DFT results

Formula, Space group, System, expt., Functional, Remark, Result
monoclinic Sc5ZrN4, C2/m, -, -, r2SCAN meta-GGA, -, "resistivity at 300 K of a square wire 8 nm wide in r2SCAN, with any correction for spin-orbit coupling 30.5 μΩ cm; Drude lifetime of the electrons at 300 K in r2SCAN, with any correction for spin-orbit coupling 19.4 fs; phonon-limited resistivity at 77 K by Ziman's formula in r2SCAN, with any correction for spin-orbit coupling 1.76 μΩ cm; plasma energy in r2SCAN, with any correction for spin-orbit coupling 2.68 eV; rise of the phonon-limited resistivity with temperature at 300 K in r2SCAN, with any correction for spin-orbit coupling 0.470 % per K; ratio of the highest to the lowest resistivity by direction 3.98"
tetragonal Ti2Rh3, I4/mmm, -, -, isotropic Eliashberg theory in r2SCAN, -, superconducting temperature by isotropic Eliashberg theory 1.6 K
tetragonal Sr2CuGa7, P-4m2, -, -, r2SCAN meta-GGA, -, "phonon-limited resistivity at 300 K along the best direction in r2SCAN, with any correction for spin-orbit coupling 25.18 μΩ cm"
orthorhombic Al2SiTe, Pna21, -, -, r2SCAN+rVV10, -, density 3.32 g/cm³; energy above competing phases 49 meV/atom; cohesive energy 3.87 eV/atom
Mg4PdCu, I422, -, -, r2SCAN meta-GGA, -, energy of formation -0.32 eV/atom
cubic praseodymium titanate, Fd-3m, -, -, HSE06 hybrid DFT, 4f levels left out, computed least direct gap 4.45 eV; computed band gap with spin-orbit coupling 4.43 eV
hexagonal SrZnOTe, P63mc, "gap: G0W0, wavelength: 532, height: 106", -, "MPB, on r2SCAN with the gap of G0W0@r2SCAN", -, least pitch of two waveguides at 532 nm 645 nm
monoclinic Y2RuO6, P21/c, -, -, r2SCAN meta-GGA, -, density 5.41 g/cm³; energy above competing phases 85 meV/atom; cohesive energy 6.06 eV/atom
monoclinic strontium germanate, P21/c, -, "SrGeO3 (cubic perovskite, Pm-3m): band gap = 2.7 eV", HSE06 hybrid DFT, -, computed band gap 5.12 eV
orthorhombic Sc3As2Se, Immm, -, -, r2SCAN meta-GGA, -, root-mean-square Fermi velocity 6.40 10⁵ m/s; plasma frequency along a 3.69 eV; plasma frequency along b 4.28 eV; plasma frequency along c 3.97 eV
tetragonal potassium tetraperoxotantalate, I-42m, -, -, "a calculation of effective masses (r2SCAN on HSE06's structure, without spin-orbit coupling)", -, "distance from the electrons' edge to the other spin's 0.00 eV; electrons' distance to the next band at their edge 0.08 eV; holes' least distance to the next band, among the states near their edge 0.09 eV; hole mass in the lightest direction 4.08 mₑ; hole mass in the heaviest direction 36.64 mₑ; distance from the holes' edge to the other spin's 0.00 eV"
monoclinic Sr3CaSn4O12, Pm, -, -, HSE06 hybrid DFT, -, computed band gap 3.74 eV